DFT results

## L10 NiMn(1 1 0) slab, film thickness 10.2 Å
LDA results
electron work function: 4.37 eV

## marcasite RuP₂, Ge replacing P (GeP), x_Ge = 6.25%
PBEsol results
calculated energy gap between occupied and unoccupied states: 0.000 eV

## Ge₂BiSbTe₅ [#1], neutral vacant Sb site (VSb) (site 2 of 2), 36-atom cell, μi = μi(pure element)
PBEsol results
remark: doubtful
energy of formation: 1.16 eV

## B3 MgO(1 1 0) slab, film thickness 8.2 Å
AM05 results
E_vac − E_CBM: 2.34 eV
observed: MgO (rocksalt, Fm-3m): electron affinity 0.85 eV (300 K)

## ordered Sn₀.₂₅Ge₀.₇₅ [#160]
GFN1-xTB (tight binding) results
cell volume per atom: 26.2 Å³ per atom

## LiCaP [#189]
PBEsol results
lattice constant a: 6.903 angstrom
c-axis lattice parameter: 4.104 angstrom
ρ_calc: 2.294 g/cm3
nearest-neighbor distance averaged over all atoms: 2.735 angstrom
separation of the closest pair of atoms: 2.621 angstrom

## AgCu₂Sn [#187]
LDA results
elastic stiffness c44: 27.99 GPa

## Ti₂TaWCo₈ [#156]
vdW-DF-C09 results
DOS within ~0.4 eV of EF: 1.498 states/eV per atom
spin polarisation near the Fermi level: -6.45 %
largest single-site spin moment (m_max): 0.697 Bohr magnetons

## HgSbSe₂S, isolated sheet
PBE results
remark: doubtful
E_vac − E_CBM: 4.78 eV

## Sc₈Al₇Au [#139], small pair separation
PBE results
DOS within ~0.4 eV of EF: 0.606 states/eV per atom

## TaNbAl6 [Cmmm], neutral Al vacancy (site 1 of 3), under -0.75% of biaxial strain in the (010) plane ({001} on the underlying tetragonal axes), 32-atom cell, from the pure elements
r²SCAN+SOC results
remark: doubtful: it includes the strain energy of another functional's geometry
energy of formation: 2.29 eV

## PbS [P63mc], (10-10) surface, 14.2 Å film
PBE results
surface energy: 0.27 J m⁻²

## 2H-WSSe, isolated sheet, 1L
r²SCAN+D3(BJ) results
energy of cleavage: 0.48 J m⁻²

## Li5Al4 [P-3m1]
PBE+D3(BJ) results
remark: doubtful: it includes the strain energy of another functional's geometry
enthalpy of formation: -0.21 eV per atom

## chalcopyrite AgAlS2 [I-42d], neutral Ag-on-Al antisite, 32-atom cell
PBEsol results
total spin moment per cell: 0.008 Bohr magnetons
largest single-site spin moment (m_max): 0.001 Bohr magnetons

## HgP₄ [#14]
r2SCAN results
enthalpy of formation: 0.01 eV per atom

## GeSi₂O₆ [#5], Bi replacing Ge (BiGe), 1 in every 4 substituted
PBE results
calculated largest eigenvalue gap in the neighborhood of the Fermi level: 3.205 eV
calculated energy gap between occupied and unoccupied states: 0.481 eV

## LaRu₂P₂ [#139]
PW91 results
cell volume per atom: 17.9 Å³ per atom

## B₂NP [#160], neutral B-on-P antisite defect (BP), 52-atom cell, μi = μi(pure element)
LDA results
remark: doubtful: it includes the strain energy of another functional's geometry
energy of formation: 1.19 eV

## VNbO₄ [#119]
HSE06 results
largest single-site spin moment (m_max): 1.859 Bohr magnetons

## rutile GeO₂(1 1 0) slab, film thickness 12.5 Å
PBEsol+D3(BJ) results
E_vac − E_CBM: 6.49 eV

## rhombohedral Sb [R-3m], (11-20) surface, 4.4 Å film
PBE results
DOS within ~0.2 eV of EF: 0.311 states/eV per atom

## AuCu I(1 1 0) slab, film thickness 10.0 Å
RPBE results
remark: doubtful
DOS within ~0.2 eV of EF: 0.300 states/eV per atom

## ordered Sb₂Se₀.₅Te₂.₅(0 1 0) slab [#12], film thickness 8.5 Å
r2SCAN results
calculated bandgap: 1.02 eV

## ordered Zr₀.₂₅Ti₀.₇₅O₂ [#6], Ta replacing Ti (TaTi) (site 3 of 3), 1 in every 6 substituted
r2SCAN results
substitution energy E_sub: 1.38 eV

## diamond-cubic Ge(1 1 1) slab [#227], H-terminated 6.5 Å slab
PBEsol results
E_vac − E_CBM: 3.93 eV

## CuAlTe₂ [#156]
SevenNet-0 (machine-learned potential) results
GH: 15.63 GPa
Hill-averaged Young's modulus: 42.34 GPa
elastic stiffness c11: 71.58 GPa
elastic stiffness c12: 42.74 GPa
elastic stiffness c13: 32.09 GPa
elastic stiffness c33: 79.26 GPa

## beta-Ga₂O₃(1 0 0) slab [#12], film thickness 11.9 Å
r2SCAN results
E_vac − E_CBM: 4.45 eV
observed: electron affinity 4 eV (single crystal, (100) face, photoemission spectroscopy)

## Mn₃Ir(101̄0) slab [#194], film thickness 4.5 Å
PBE results
remark: doubtful
electron work function: 4.96 eV

## Sn3SbAs2 [Immm]
PET-OMAD-S (machine-learned potential) results
bulk modulus K: 61 GPa

## Mo2S3Se [Pm], sheet, 1 layer
LDA results
remark: doubtful
E_vac − E_CBM: 4.63 eV

## ordered Sc₀.₅In₀.₅N [#166], neutral In-on-Sc antisite defect (InSc), 28-atom cell, μi = μi(pure element)
PET-MAD-S 1.6 (machine-learned potential) results
energy of formation: 4.81 eV